First-principles data

GaAl5As5Sb (P3m1), Te substituting for Sb, 1 in 4 / DFT (r2SCAN) / unit cell dimension a 4.073 Å / unit-cell edge length c 19.97 Å / average bond length at the dopant site (4 nearest neighbors) 2.696 Å / relative variation of the volume per atom 0.091 %
Sr-Ga compound Sr2Ga3 (Cmcm), neutral strontium monovacancy (7-fold site), cell size N_atoms = 50 / DFT (r2SCAN) / DOS within ~0.4 eV of E_F 0.562 states/eV per atom
Hg2Zn2S3Te (Pm), Sb substituting for S (site 3 of 6), 1 in 12 / SevenNet-l3i5 (machine-learned potential) / substitution energy 0.9 eV
Al5InN3P3 (P3m1), neutral nitrogen self-interstitial, supercell size: 48 atoms, reference: pure elements / DFT-PBEsol / formation enthalpy -1.6 eV
Cu-Al compound Cu5Al2 (R-3m) / r²SCAN+rVV10 (remark: doubtful: it includes the strain energy of another functional's geometry) / enthalpy of formation 0.0 eV atom⁻¹
NbTa4CN4 (P3m1), substitutional molybdenum impurity at the niobium site, 1/4 substitution / optB88-vdW / DOS within ~0.4 eV of E_F 0.287 states/eV per atom
Ti-Mo-Au compound Ti2MoAu (P4/mmm), neutral antisite titanium on the molybdenum sublattice, cell size N_atoms = 32 / HISS / DOS within ~0.4 eV of E_F 0.607 states/eV per atom
Y-Rh-Pd compound Y5RhPd4 (P4/mmm), (101) slab, 13.5 Å thick film / DFT (r2SCAN) / γ_surf 1.5 J m⁻²
Rh5Ga2Ge (Pbam), neutral Ge-on-Ga antisite, 32-atom cell, from the pure elements / DFT-PBEsol / formation enthalpy 0.1 eV
TaNb14Rh (P4/mmm), neutral Nb vacancy (site 5 of 5), 32-atom cell, from the pure elements / PET-OMat-S (machine-learned potential) / formation enthalpy 3.0 eV
Sn2CoFeLa2N2 (P-4m2) / PBEsol+DMFT / calculated band gap 0.0 eV
Co-Pd-Ni compound Co2Pd2Ni (R3m) / DFT-PBEsol / S-wave velocity of the polycrystalline material 2.959 km s⁻¹ / Debye characteristic temperature from elastic data 427.4 K
Au-Al compound AuAl (I4/mcm), (100) slab, 13.1 Å thick film / DFT (r2SCAN) / nearest-neighbor distance averaged over all atoms 2.531 Å / slab thickness d between the centres of the outermost atoms 10.78 Å / shortest nearest-neighbor distance 2.482 Å
tetradymite-type Sb2SeTe2 / r²SCAN+D3(BJ) / unit cell dimension a 4.201 Å / unit-cell edge length c 30.53 Å; vs expt.: a = 4.178, c = 29.896 Å (rhombohedral tetradymite, 300 K, hexagonal setting, powder XRD)
MoAs2 (Cmc21), (110) surface, 9.3 Å film / MS1 / DOS within ~0.2 eV of E_F 0.608 states/eV per atom
GaAl4As2Sb3 (Cm) / hybrid DFT (HSE06) / atomic volume 27 Å3/atom